Q: What does a learned potential, on a structure that the potential relaxed and DFT didn't give for Mg2Mn4Fe5Ge9 (Cmm2, No. 35)?
A: The volume by a learned potential, on a structure that it relaxed and DFT didn't is 14.01 Å³ per atom, the formation energy by a learned potential, on a structure that it relaxed and DFT didn't is -0.108 eV per atom and the energy above rivals by a learned potential, on a structure that it relaxed and DFT didn't is 47 meV per atom.

Q: What does a learned potential, on a structure that the potential relaxed and DFT didn't give for RbLi3TiO4 (P-1)?
A: The volume by a learned potential, on a structure that it relaxed and DFT didn't is 11.22 Å³ per atom, the formation energy by a learned potential, on a structure that it relaxed and DFT didn't is -2.526 eV per atom and the energy above rivals by a learned potential, on a structure that it relaxed and DFT didn't is 18 meV per atom.

Task: estimate the a learned potential, on a structure that the potential relaxed and DFT didn't result for NaBiAl2O6 (R3, No. 146).
Answer: volume by a learned potential, on a structure that it relaxed and DFT didn't 10.27 Å³ per atom, formation energy by a learned potential, on a structure that it relaxed and DFT didn't -2.257 eV per atom and energy above rivals by a learned potential, on a structure that it relaxed and DFT didn't 116 meV per atom

Q: What does a learned potential, on a structure that the potential relaxed and DFT didn't give for SrZnSi2N4 (P-62c, No. 190)?
A: The volume by a learned potential, on a structure that it relaxed and DFT didn't is 13.22 Å³ per atom, the formation energy by a learned potential, on a structure that it relaxed and DFT didn't is -1.133 eV per atom and the energy above rivals by a learned potential, on a structure that it relaxed and DFT didn't is 20 meV per atom.

Q: What does a learned potential, on a structure that the potential relaxed and DFT didn't give for Au2Ti4N3 (P-3m1, No. 164)?
A: The volume by a learned potential, on a structure that it relaxed and DFT didn't is 11.89 Å³ per atom, the formation energy by a learned potential, on a structure that it relaxed and DFT didn't is -1.305 eV per atom and the energy above rivals by a learned potential, on a structure that it relaxed and DFT didn't is 44 meV per atom.

Q: What does a learned potential, on a structure that the potential relaxed and DFT didn't give for Sr4CoO5 (Pmmn)?
A: The volume by a learned potential, on a structure that it relaxed and DFT didn't is 15.68 Å³ per atom, the formation energy by a learned potential, on a structure that it relaxed and DFT didn't is -2.682 eV per atom and the energy above rivals by a learned potential, on a structure that it relaxed and DFT didn't is 28 meV per atom.

Q: What does a learned potential, on a structure that the potential relaxed and DFT didn't give for Li2ZnC2O6 (P-1, No. 2)?
A: The volume by a learned potential, on a structure that it relaxed and DFT didn't is 9.99 Å³ per atom, the formation energy by a learned potential, on a structure that it relaxed and DFT didn't is -1.899 eV per atom and the energy above rivals by a learned potential, on a structure that it relaxed and DFT didn't is 41 meV per atom.

Experiment gives CoO2 (Cm) a volume of 10.12 Å³/atom (diffraction).
Q: What does a learned potential, on a structure that the potential relaxed and DFT didn't give for CoO2 (P-3m1, No. 164)?
A: The volume by a learned potential, on a structure that it relaxed and DFT didn't is 9.63 Å³ per atom, the formation energy by a learned potential, on a structure that it relaxed and DFT didn't is -0.924 eV per atom and the energy above rivals by a learned potential, on a structure that it relaxed and DFT didn't is 189 meV per atom.